Simulation summary

| formula | symmetry | system | functional | remark | result | measured |
|---|---|---|---|---|---|---|
| ZnHgCd2Te4 | Pm | - | M08-HX | - | computed band gap 3.55 eV | - |
| GaInLu3N5 | Imm2 | - | PBEsol | doubtful | mean electronic relative permittivity 9.556; long-wavelength refractive index (mean over directions) 3.091 | - |
| Hg3BeTe2S2 | Cmm2 | - | SOGGA | doubtful: the cell and its end members may not have kept one structure | energy of mixing from BeHg3Te4 and BeHg3S4 in the P-43m structure 30.32 meV/atom | - |
| SnNi6Ta | P4/mmm | on the lattice of TaPt6Sn | r²SCAN | - | lowest optical phonon at the zone centre (negative if imaginary) -53.83 cm⁻¹ | - |
| CdRbCl3 | P6_3/mmc | +0.75% biaxial strain in the (10-10) plane | HSE06 | - | computed band gap 4.89 eV | - |
| V7Cr | I4/mmm | -1.5% biaxial strain in the (001) plane | HSE06 | - | computed band gap 0.00 eV | - |
| Cd2Y | P6/mmm | - | HSE06 | doubtful: it includes the strain energy of another functional's geometry | formation energy -0.38 eV per atom | - |
| In4NAs2P | R3m | - | r²SCAN | - | lattice constant a 4.090 Å; lattice constant c 40.38 Å; density 5.570 g/cm³; mean distance to the nearest neighbour 2.438 Å | - |
| Cu2Ga4As2Se3S | C2 | - | PBEsol | - | bulk modulus 72 GPa | - |
| Sb8Te5S7 | Pm | - | r2SCAN+rVV10 | - | hole mass (harmonic mean over directions) 0.587 m_e | - |
| KNa2P | Pmmn | +1.5% biaxial strain in the (001) plane | LDA | - | energy relative to the unstrained cell 1.194 meV/atom; mean in-plane stress, positive in tension 0.496 GPa | - |
| Al3GaN4 | Amm2 | +2% uniaxial strain along [100] | PBEsol | - | computed smallest direct gap 3.149 eV | Al0.75Ga0.25N (alloy, wurtzite, P63mc): band gap = 5.25 eV (film, 300 K, deep-UV photoluminescence) |
| Cu4AlTa | F-43m | - | MS1 | - | volume 12.9 Å³ per atom | - |
| ZnAuPdZr | F-43m | - | HSE06 | - | computed band gap 0.00 eV | - |
| CdZn5S2Se4 | P1 | - | r²SCAN | - | hole mass (harmonic mean over directions) 0.316 m_e | - |
| CaSr3SO3 | Pm-3m | - | r²SCAN | - | hole mass (harmonic mean over directions) 0.824 m_e; highest zone-centre vibration of the computed cell 360.6 cm⁻¹ | - |
| Sc4N2O3 | C2/m | - | HSE06 | - | computed smallest direct gap 3.261 eV | - |
| dolomite MgCaC2O6 | R-3 | - | HSE06 | - | computed band gap 7.19 eV | - |
| PdSe | P4_2/mmc | at 3 GPa | LDA | - | density of states within about 0.2 eV of the Fermi level 0.285 states/eV per atom; mean Fermi velocity 2.910 10⁵ m/s | - |
| ZrV2N3 | R32 | - | r²SCAN | - | density 6.729 g/cm³; mean distance to the nearest neighbour 2.089 Å; lattice constant a 5.024 Å; lattice constant c 15.92 Å; mean distance from the V site to its 6 nearest neighbours 2.100 Å | - |
| ZnPt2MgBa | I-4m2 | - | PBEsol | - | resistivity at 300 K 18.4 μΩ cm | - |
| PdLaSiN | P4/nmm | - | PBEsol+DMFT | - | computed band gap 0.00 eV | - |
| SnBe2GeP2As2 | C2 | - | PET-MAD-S 1.6 (machine-learned potential) | - | volume 19.9 Å³ per atom | - |
| PdZr2N | P6_3/mmc | - | vdW-DF-cx | - | density of states within about 0.2 eV of the Fermi level 0.814 states/eV per atom | - |